PBE+D4 run on Al₂In₂NAs₂Sb (Pmm2, orthorhombic) finished: mean atomic volume = 22.9 Å^3/atom
PBEsol run on BeTiCTe (I212121) (remark: doubtful: it relaxed to a cell whose proportions differ from the given one's by over 8%) finished: mean atomic volume = 17.3 Å^3/atom
PET-MAD-S 1.6 (machine-learned potential) run on Y2PCl2F (Pmmm) finished: mean atomic volume = 25.3 Å^3/atom
r2SCAN run on RbCuO (I4/mmm, tetragonal), I4/m before relaxation finished: mean atomic volume = 21.9 Å^3/atom; vs experiment: volume 22.04 Å³/atom (diffraction)
LDA run on InS (indium(II) sulfide) (C2/m, monoclinic), (010) plane strained biaxially by +2% finished: mean atomic volume = 22.7 Å^3/atom; vs experiment: unstrained InS (Pnnm): volume 23.29 Å³/atom (diffraction)
r2SCAN run on Ba₂TiSnO₆ (P4/mmm, tetragonal), (001) plane strained biaxially by +0.8% finished: mean atomic volume = 13.6 Å^3/atom
PET-OMat-S+D3(BJ) (machine-learned potential) run on SbGa₄As₅ (I4̄, tetragonal) finished: mean atomic volume = 25.0 Å^3/atom
MACE-MPA-0 (machine-learned potential) run on CaBGeN (P4/nmm, tetragonal) finished: mean atomic volume = 13.8 Å^3/atom
PET-OMat-S (machine-learned potential) run on Ge₃C (P6₃mc, hexagonal) finished: mean atomic volume = 17.6 Å^3/atom
PBE run on Ti₃V₃Al₂C₄ (P3m1, trigonal) finished: mean atomic volume = 11.9 Å^3/atom
GFN1-xTB (tight binding) run on GaAlP₂ (R3m, rhombohedral), under 0.5 GPa pressure finished: mean atomic volume = 21.8 Å^3/atom
PET-OMat-S (machine-learned potential) run on PdNiSn₂ (Pmc2₁, orthorhombic), ε_[010] = -1.5%, uniaxial finished: mean atomic volume = 18.4 Å^3/atom
PET-OMat-S (machine-learned potential) run on Hg₃S₂Se (P31m, trigonal) finished: mean atomic volume = 28.3 Å^3/atom
CHGNet 0.3.0 (machine-learned potential) run on rutile vanadium(IV) oxide (P4₂/mnm, tetragonal) (remark: doubtful: it relaxed to a cell whose proportions differ from the given one's by over 8%) finished: mean atomic volume = 10.3 Å^3/atom; vs experiment: volume 9.77 Å³/atom (diffraction)
MACE-MPA-0 (machine-learned potential) run on HfMoCN (R3m, rhombohedral) finished: mean atomic volume = 11.0 Å^3/atom
PBE+D3(BJ) run on AgAuBr₂ (P3m1, trigonal), under 0.5 GPa pressure finished: mean atomic volume = 25.8 Å^3/atom
SevenNet-0 (machine-learned potential) run on Y3InN4 (R-3m) finished: mean atomic volume = 14.4 Å^3/atom
LDA run on Ge₄S₃Se₅ (C2, monoclinic), (001) plane strained biaxially by +1% finished: mean atomic volume = 24.6 Å^3/atom
MACE-MPA-0 (machine-learned potential) run on klockmannite CuSe (P63/mmc), +1.5% biaxial strain in the (0001) plane finished: mean atomic volume = 21.0 Å^3/atom; vs experiment: unstrained CuSe (P63/mmc): volume 19.31 Å³/atom (diffraction)
MACE-MPA-0 (machine-learned potential) run on YAlO₃ (yttrium monoaluminate) (R32, rhombohedral) finished: mean atomic volume = 11.7 Å^3/atom; vs experiment: YAlO3 (P63/mmc): volume 12.34 Å³/atom (diffraction)
PET-OMat-S (machine-learned potential) run on NaSb (F4̄3m, cubic) finished: mean atomic volume = 46.7 Å^3/atom; vs experiment: NaSb (P21/c): volume 29.80 Å³/atom (diffraction)
LDA run on TaPt2Se4Te2 (C2/m) finished: mean atomic volume = 22.8 Å^3/atom
SevenNet-0 (machine-learned potential) run on Ba₂MgF₆ (P3̄m1, trigonal) finished: mean atomic volume = 17.3 Å^3/atom
PBEsol run on LiDy₄FeCd₂ (R3̄m, rhombohedral) finished: mean atomic volume = 23.5 Å^3/atom